DFT results

We ran DFT-r2SCAN on Cd6O8Rh (space group Fm-3m) and found that its bulk elastic modulus is 133 GPa.
When CaGaGe (space group P63/mmc) is calculated with DFT-PBEsol, the bulk elastic modulus is 53 GPa.
When Ti2VO5 (space group Cmcm) is calculated with r2SCAN+U, the bulk elastic modulus is 190 GPa.
When Al6MoTi (space group P4/mmm) is calculated with DFT-r2SCAN, the bulk elastic modulus is 134 GPa.
When yttrium orthoborate (space group Cmcm) is calculated with DFT-r2SCAN, the bulk elastic modulus is 176 GPa. In the lab, YBO3 (monoclinic pseudo-vaterite, C2/c) shows a bulk modulus of 164 GPa (high-pressure powder XRD).
When YInO3 (space group Pnma) is calculated with DFT-r2SCAN, the bulk elastic modulus is 165 GPa.
When Zn4Te3Se (space group P-43m) is calculated with r2SCAN+rVV10, the bulk elastic modulus is 55 GPa.
When Bi2ErIO4 (space group P4/mmm) is calculated with r2SCAN+rVV10, the bulk elastic modulus is 79 GPa.
We ran r2SCAN+rVV10 on scandium pyrosilicate (space group P21/c) and found that its bulk elastic modulus is 163 GPa.
We ran DFT-r2SCAN on N3SrTa2 (space group P63/mcm) and found that its bulk elastic modulus is 233 GPa.
We ran DFT-r2SCAN on gamma-CuTi-type AgTi and found that its bulk elastic modulus is 115 GPa.
When Ag2CdSSe3Sn (space group Pc) is calculated with r2SCAN+rVV10, the bulk elastic modulus is 43 GPa.
We ran DFT-r2SCAN on F6NiTi (space group R-3) and found that its bulk elastic modulus is 24 GPa.
We ran DFT-r2SCAN on In2O7Ti2 (space group C2/m) and found that its bulk elastic modulus is 142 GPa.
When HfHgS2 (space group R-3m) is calculated with r2SCAN+D4, the bulk elastic modulus is 26 GPa.
We ran DFT-r2SCAN on CuPtO2 (space group Pmmm) and found that its bulk elastic modulus is 186 GPa.
We ran DFT-r2SCAN on AlFeO3 (space group R-3) and found that its bulk elastic modulus is 230 GPa.
When MoO12Sc6 (space group R-3) is calculated with DFT-r2SCAN, the bulk elastic modulus is 179 GPa.
When Hg2CdSeS2 (space group Imm2) is calculated with r2SCAN+rVV10, the bulk elastic modulus is 59 GPa.
We ran r2SCAN+U on ClCsMn2O7V2 (space group Pma2) and found that its bulk elastic modulus is 44 GPa.
We ran DFT-r2SCAN on Ba3La4O9 (space group R3) and found that its bulk elastic modulus is 94 GPa.
We ran r2SCAN+rVV10 on O6Sn2Zr (space group P-31m) and found that its bulk elastic modulus is 206 GPa.
When Ag2MgSnS4 (space group P-42m) is calculated with DFT-r2SCAN, the bulk elastic modulus is 57 GPa.
When HfMoP (space group P-62m) is calculated with r2SCAN+rVV10, the bulk elastic modulus is 220 GPa.